DFT results

r²SCAN+rVV10 run on Ga8Te3Se5 (Cm) finished: heat of formation = -0.55 eV per atom
PET-MAD-S 1.6 (machine-learned potential) run on Mg6BiSbN (F-43m) finished: heat of formation = -0.44 eV per atom
rev-vdW-DF2 run on MoPt2Se4STe (P1) finished: heat of formation = -0.31 eV per atom
r2SCAN meta-GGA run on Ti2In2N (R-3m) finished: heat of formation = -0.94 eV per atom
rev-vdW-DF2 run on NbSn2PtTe2Se6 (P-1) finished: heat of formation = -0.35 eV per atom
optPBE-vdW run on Ta3Nb2W5 (P2/m) (remark: doubtful: it includes the strain energy of another functional's geometry) finished: heat of formation = -0.06 eV per atom
HSE06 hybrid DFT run on SrCa2Mg2Ga2 (R-3m) (remark: doubtful: it includes the strain energy of another functional's geometry) finished: heat of formation = -0.28 eV per atom
r²SCAN+SOC run on RbNaHgF6 (P312) finished: heat of formation = -1.90 eV per atom
r²SCAN+D3(BJ) run on SnSe5 (C2/m) finished: heat of formation = -0.11 eV per atom
SevenNet-l3i5 (machine-learned potential) run on KRbAsOF5 (Imm2) finished: heat of formation = -2.38 eV per atom
TPSS run on K2PtI3Br (Amm2) (remark: doubtful: it includes the strain energy of another functional's geometry) finished: heat of formation = -1.02 eV per atom
PET-OMat-S+D3(BJ) (machine-learned potential) run on ZrSnS2Se2 (Pmn21) finished: heat of formation = -0.93 eV per atom
PET-OMat-S (machine-learned potential) run on Hf2NiC (Cmcm) finished: heat of formation = -0.72 eV per atom
HSE06 hybrid DFT run on Ba3As2Sb (P-62m) finished: heat of formation = -1.21 eV per atom
PET-MAD-S 1.6 (machine-learned potential) run on Ta5Au (Cmmm) finished: heat of formation = -0.05 eV per atom
HSE06 hybrid DFT run on GaAlBAs3 (Imm2) finished: heat of formation = -0.21 eV per atom
mBEEF run on TaSe2H (R3m), sheet, 1 layer (remark: doubtful: it includes the strain energy of another functional's geometry) finished: heat of formation = -0.67 eV per atom
SCAN+rVV10 run on Pd2In3 (P-3m1) (remark: doubtful: it includes the strain energy of another functional's geometry) finished: heat of formation = -0.55 eV per atom [lab value: formation enthalpy -285 kJ/mol, or -0.591 eV per atom (at 300 K, by direct drop calorimetry)]
r2SCAN meta-GGA run on Hf2MoPd (Fm-3m) finished: heat of formation = -0.41 eV per atom
PET-MAD-S 1.6 (machine-learned potential) run on Y3GaSi3 (Imm2) finished: heat of formation = -0.80 eV per atom
DFT (PBEsol) run on lutetium niobate (C2/m) finished: heat of formation = -3.13 eV per atom
HSE06 hybrid DFT run on zinc orthovanadate (R-3m) finished: heat of formation = -2.00 eV per atom
OFR2 run on Ti3Mo2Ni (P4/mmm) (remark: doubtful: it includes the strain energy of another functional's geometry) finished: heat of formation = -0.19 eV per atom
rVV10 run on In8TeS2Se5 (Pm), two-dimensional structure, layer number N = 1 finished: heat of formation = -0.41 eV per atom
DFT (PBEsol) run on In3Au2P5 (C2/m) finished: heat of formation = 0.05 eV per atom
rev-vdW-DF2 run on Mg2Pd8Zn (P4/mmm) (remark: doubtful: it includes the strain energy of another functional's geometry) finished: heat of formation = -0.34 eV per atom
SOGGA run on Mg3RuPd2In2Ge (Amm2) finished: heat of formation = -0.39 eV per atom
vdW-DF-cx run on V2RhPd2 (I4/mmm) (remark: doubtful: it includes the strain energy of another functional's geometry) finished: heat of formation = -0.34 eV per atom
r2SCAN meta-GGA run on ZrNb2CN2 (P-3m1) finished: heat of formation = -1.27 eV per atom
DFT (PBEsol) run on Ru2GeSn (P4/mmm) finished: heat of formation = -0.18 eV per atom
r2SCAN meta-GGA run on Y3GeC (Cmcm) finished: heat of formation = -0.71 eV per atom
r²SCAN+rVV10 run on PtNiCu3 (Imm2) finished: heat of formation = -0.03 eV per atom